According to DFT (LDA), Sn3SSe2 in P-3m1 (at the lattice parameters of Pb3SSe2) has a density of states N(E) averaged over approximately EF ± 0.2 eV of 0.437 states/eV per atom. At the HSE06@PBE level, InGaAl2N4 in Pm shows a computed E_gap of 2.7 eV. According to DFT-PBE, Mo in Fm-3m (remark: doubtful: the cell is unstable against strain in DFT) has an elastic stiffness constant C11 of 108.1 GPa, an elastic stiffness constant C12 of 306.6 GPa and an elastic stiffness constant C44 of -8.84 GPa. At the DFT-PBE level, potassium tantalate in Pm-3m (-1.6% (001) biaxial strain) shows an average electronic part of the relative permittivity of 5.307, a direction-averaged n(0) of 2.304 and an extraordinary minus ordinary refractive index of 0.013. When unstrained KTaO3 (Pm-3m) is measured, the electronic permittivity is 4.3 (single crystal, infrared reflectivity). When unstrained KTaO3 (cubic, Pm-3m) is measured, the refractive index is 2.24 (single crystal, at 623 nm). According to GLLB-SC, Mo2Se3Te in P3m1 (+2.4% (0001) biaxial strain) has an average electron effective mass of 0.64 m_e. According to DFT-PBEsol, B2 TiRu in Pm-3m has a density of states N(E) averaged over approximately EF ± 0.2 eV of 0.254 states/eV per atom and a mean Fermi speed of 7.314 10⁵ m/s. At the PBE+D3(BJ) level, Sr3Fe2O5Br2 in I4/mmm (+1.5% [001] uniaxial strain) shows a density of states N(E) averaged over approximately EF ± 0.4 eV of 0.337 states/eV per atom, a spin polarisation in the vicinity of the Fermi level of -26.16 %, a maximum atom-resolved spin moment of 3.270 μB, an energy relative to the unstrained structure of 0.226 meV atom⁻¹ and a stress along the uniaxial loading direction (positive for tension) of 0.452 GPa. Experiment gives unstrained Sr3Fe2O5Br2 (I4/mmm) an ordered moment of 4.07 μB (for Fe, 2 K, neutron powder diffraction). At the PET-OMat-S (machine-learned potential) level, Nd2Zn3Tl3 in Pmmm (remark: without LO-TO splitting) shows a highest Γ-point phonon frequency of 123 1/cm. According to revPBE, Ta2S5 in C2/m has a computed E_gap of 0.0 eV. At the DFT-r2SCAN level, In4GaAsSb4 in R-3m (at 2 GPa) shows a mean atomic volume of 25 Å3/atom. According to WC, tin in Cmmm has a computed E_gap of 0.0 eV. Experiment gives Sn (α, Fd-3m) a band gap of 0.0 eV (0 K). At the PW91 level, β-bismuth trifluoride (+1% (001) biaxial strain) shows a computed direct band gap of 5.220 eV. According to RPBE, cementite (Fe3C) in Pnma (+2% uniaxial strain along [001], other dimensions held) has a density of states N(E) averaged over approximately EF ± 0.4 eV of 0.821 states/eV per atom, a spin polarisation in the vicinity of the Fermi level of -29.78 % and a maximum atom-resolved spin moment of 2.052 μB. According to DFT-PBE, Ga2Al2N3P in Cm (+3.6% uniaxial strain along [010]) has an energy relative to the unstrained structure of 10.44 meV atom⁻¹ and a stress along the uniaxial loading direction (positive for tension) of 6.939 GPa. At the DFT-r2SCAN level, Ti4V3N7 in C2/m (+1% [100] uniaxial strain) shows a cell parameter a of 9.850 Å, a cell parameter along the b axis of 2.943 Å, a length of lattice vector c of 8.943 Å, a density of 5.692 g cm⁻³, a mean NN distance of 2.057 Å and a d_min(N–first shell) of 2.014 Å. According to optB88-vdW, Nb2Ta3 in I4/mmm has a density of states N(E) averaged over approximately EF ± 0.2 eV of 1.441 states/eV per atom. According to HSE06@PBE, Zr2GeSiO8 in Cmmm has a computed direct band gap of 3.072 eV. At the SCAN level, NaLi2CuTiSe4 in P-42m (at 4 GPa) shows a computed E_gap of 1.8 eV. According to PET-OMat-S (machine-learned potential), SiSn in P63mc has an energy relative to the P3m1 phase of -12.53 meV atom⁻¹. At the DFT-PBE level, niobium in Fm-3m shows a mean atomic volume of 19 Å3/atom. When Nb (Im-3m) is measured, the volume is 17.98 Å³/atom (diffraction). At the DFT-PBEsol level, NaGa4 in I4/mmm (+1% [001] uniaxial strain) shows a cell parameter a of 4.202 Å, a density of 5.010 g cm⁻³, a mean NN distance of 2.699 Å, a longest Ga–X distance (X = first-shell neighbor) of 2.629 Å and a mean transverse strain ε_trans of -0.227 %. When unstrained NaGa4 (I4/mmm) is measured, a = 4.226, c = 11.263 Å. At the DFT-r2SCAN level, RuCoSi2 in P21 (-3% (001) biaxial strain) shows a maximum atom-resolved spin moment of 0.929 μB. At the DFT-PBEsol level, anatase hafnium oxide shows a static relative permittivity of 13. Experiment gives HfO2 (phase not stated) a static permittivity of 25 (gate dielectric). According to r2SCAN+D3(BJ), LiH2N in Fddd has a computed E_gap of 4.1 eV. At the DFT-PBEsol level, rhombohedral lanthanum gallate in R-3c (+0.75% (0001) biaxial strain) shows a perpendicular strain ε⊥ along the (0001) normal of -0.504 %. According to DFT-PBEsol, Ga3AlP4 in Cm (remark: doubtful) has an average electron effective mass of 0.32 m_e. At the r2SCAN+D3(BJ) level, WSTe in Pm (-2% [010] uniaxial strain) shows a cell parameter a of 5.928 Å, a cell parameter along the b axis of 3.265 Å, a length of lattice vector c of 13.69 Å, a density of 8.611 g cm⁻³, a mean NN distance of 2.530 Å and a d_min(W–first shell) of 2.392 Å. According to DFT-PBE, an isolated sheet of In2SeS (uniaxial strain εxx = +4.8%, x ∥ shortest lattice vector) has a cell parameter a of 4.180 Å, a cell parameter along the b axis of 20.42 Å, a mean NN distance of 2.594 Å, a thickness d from the bottommost to the topmost atom of 5.437 Å, a d_min(Se–first shell) of 2.659 Å and a longest Se–X distance (X = first-shell neighbor) of 2.693 Å. At the DFT-PBEsol level, Lu2InGaSe6 in P-6m2 (at 6 GPa) shows a cell parameter a of 4.234 Å, a length of lattice vector c of 15.66 Å, a density of 6.885 g cm⁻³, a mean NN distance of 2.569 Å, a d_min(In–first shell) of 2.444 Å and a longest In–X distance (X = first-shell neighbor) of 2.697 Å. According to DFT-PBEsol, an isolated sheet of Pb2SSe (uniaxial strain εxx = +1%, x ∥ shortest lattice vector) has an energy relative to the unstrained structure of 0.499 meV atom⁻¹ and a 2D uniaxial stress σ (positive in tension) of 0.353 N/m. According to PET-OMAD-S (machine-learned potential), ZnTiIr2 in Fm-3m (-1.6% (111) biaxial strain) has a wavenumber of the lowest-lying optical phonon at the Brillouin zone centre (negative if imaginary) of 167.2 1/cm. At the DFT-PBE level, HfWO5 in Cc (remark: doubtful) shows an average electron effective mass of 1.52 m_e.